Computed values

[GLLB-SC] ScGe2SbTe5 (space group P3m1, no. 156), +2% (0001) biaxial strain: calculated bandgap energy = 0.65 eV
[PBE] ZrSrO2Se (space group P4/mmm, no. 123): V/N = 19.4 Å^3/atom
[PBEsol] KCdF3 (space group Pm-3m), on the lattice of KZnF3: bulk modulus B = 179 GPa
[PBEsol] LuNi2Si2 (space group I4/mmm), -1% biaxial strain in the (001) plane (remark: without LO-TO splitting): maximum zone-center phonon frequency (no LO-TO splitting) = 437 cm^-1
[PBEsol] Sr2H2ClBr (space group P4mm, no. 99), ε_[100] = +1.6%, uniaxial: V/N = 20.1 Å^3/atom
[PBE+D3(BJ)] W4As3Te2Br3 (space group Pm, no. 6): DOS within ~0.4 eV of EF = 0.504 states/eV per atom
[PBE] Al7P4As3 (space group R3m, no. 160): reciprocal of the direction-averaged inverse hole effective mass = 0.306 m_e
[rev-vdW-DF2] AuAlH4 (space group Cmmm): formation energy per atom = 0.23 eV/atom
[MACE-MPA-0 (machine-learned potential)] SnPbY2O6 (space group R-3, no. 148): formation energy per atom = -2.53 eV/atom
[PBE+D3(BJ)] LaBaNaTeO6 (space group F-43m, no. 216) (remark: doubtful): conduction-band effective mass = 5.22 m_e
[PBE+D3(BJ)] Mo2SSe3 (space group P-6m2, no. 187): formation energy per atom = -0.76 eV/atom
[PBE] orthorhombic NaOH, ε_[010] = -1.5%, uniaxial: V/N = 11.1 Å^3/atom; vs experimental value: unstrained NaOH (P21/m): volume = 10.98 Å³/atom (diffraction)
[PBE] L12 Al3Lu: DOS within ~0.2 eV of EF = 0.355 states/eV per atom, GH = 61.41 GPa, VRH Young's modulus = 146.5 GPa, single-crystal elastic constant C11 = 157.9 GPa, single-crystal elastic constant C12 = 40.32 GPa, single-crystal elastic constant C44 = 63.22 GPa
[PBE] AlCu2InO4 (space group P-3m1): mass density = 5.668 g/cm³, average nearest-neighbor distance ⟨dNN⟩ = 1.916 Å, lattice constant a = 3.110 Å, lattice parameter c = 11.64 Å, average distance from the Al site to its 6 nearest neighbors = 2.012 Å
[LDA] NbW3S6Se2 (space group P3m1): V/N = 17.9 Å^3/atom
[SCAN] Sn2S2SeTe (space group P3m1, no. 156) (remark: doubtful: it includes the strain energy of another functional's geometry): formation energy per atom = -0.27 eV/atom
[PBE] Zn2NBr (space group Pnma, no. 62): lattice constant a = 6.276 Å, unit cell dimension b = 6.171 Å, lattice parameter c = 7.775 Å, mass density = 4.956 g/cm³, average nearest-neighbor distance ⟨dNN⟩ = 2.084 Å, d_min(N–first shell) = 1.889 Å
[WC] InBiTe3, 2D sheet (remark: doubtful): IP = 4.54 eV
[rev-vdW-DF2] SnHfS2Se2 (space group P3m1, no. 156), -1% (0001) biaxial strain: εzz (z normal to the (0001) plane) = 0.622 %
[r2SCAN+rVV10] B2 AuCs: V/N = 37.2 Å^3/atom; vs experimental value: volume = 38.60 Å³/atom (293 K, diffraction)
[HSEsol] argutite (GeO2): calculated bandgap energy = 3.84 eV; vs experimental value: optical gap = 5.35 eV (rutile, direct-allowed transition)
[PBEsol] Fe3C (space group Pnma, no. 62), -1.6% (001) biaxial strain: V/N = 8.9 Å^3/atom; vs experimental value: unstrained Fe3C (Pnma): volume = 9.68 Å³/atom (160 K, diffraction)
[PBEsol] TiCrCN (space group Cm, no. 8), +0.75% (001) biaxial strain: V/N = 9.1 Å^3/atom
[PBE] hcp Ag, -3% (0001) biaxial strain: V/N = 17.3 Å^3/atom; vs experimental value: unstrained Ag (P63/mmc): volume = 17.81 Å³/atom (diffraction)